Task: estimate the r2SCAN+rVV10 result for trigonal zinc sulphide (ZnS) (space group P3m1) (+1% biaxial strain in the (11-20) plane).
Answer: energy relative to the unstrained structure 1.751 meV per atom and mean in-plane stress σ∥ (positive = tensile) 1.452 GPa

Task: estimate the HSE result for tetragonal Cs₂ZrBr₅I (space group I4mm).
Answer: computed Eg (direct) 3.456 eV

Q: What does PET-OMat-S (machine-learned potential) give for monoclinic ordered Mg₀.₄Cd₀.₆Se₀.₆S₀.₄ (space group Cm)?
A: The transverse sound velocity vt of the polycrystalline aggregate is 1.979 km s⁻¹ and the elastic-constant Debye temperature TD is 220.5 K.

Q: What does DFT-LDA give for tetragonal Sc₂MnFeAu₈ (space group I4/mmm)?
A: The magnetic moment per atom is 0.58 μB per atom.

Q: What does PET-OMAD-S (machine-learned potential) give for cubic tantalum nitride (TaN) (space group Pm3̄m)?
A: The volume per atom is 12.4 A^3/atom.
Measurements on TaN (P6/mmm) find a volume of 11.31 Å³/atom (diffraction).

Q: What does N12 give for monoclinic InPS₂Se₂ (space group C2)?
A: The mean high-frequency relative permittivity is 6.010 and the mean long-wavelength refractive index is 2.451.

Task: estimate the r²SCAN result for CsKPdO2 (space group C2/m) (on the lattice of KRbPdO2).
Answer: average distance from each atom to its closest neighbor 2.364 Å and mean Cs-site bond distance (CN = 17) 3.238 Å

Task: estimate the HISS result for orthorhombic ordered In₀.₆Ga₀.₄P₀.₆As₀.₄ (space group Imm2) (-1% biaxial strain in the (001) plane).
Answer: computed VBM–CBM gap 1.68 eV

Task: estimate the HSE result for BaAgGa3 (space group I-4m2).
Answer: DOS within ~0.2 eV of EF 0.375 states/eV per atom

Task: estimate the r²SCAN result for CoNi3Pd2 (space group P3m1) (on the lattice of CoNi3Cu2) (remark: without LO-TO splitting).
Answer: highest Γ-point phonon frequency 357 cm⁻¹

Task: estimate the r2SCAN+D3(BJ) result for LiZn2AlSe4 (space group I-4) (remark: without LO-TO splitting).
Answer: highest Γ-point phonon frequency 397 cm⁻¹

Task: estimate the GGA-PBEsol result for orthorhombic Ag₂GeTe₃ (space group Imm2) (remark: without LO-TO splitting).
Answer: highest Γ-point phonon frequency 220 cm⁻¹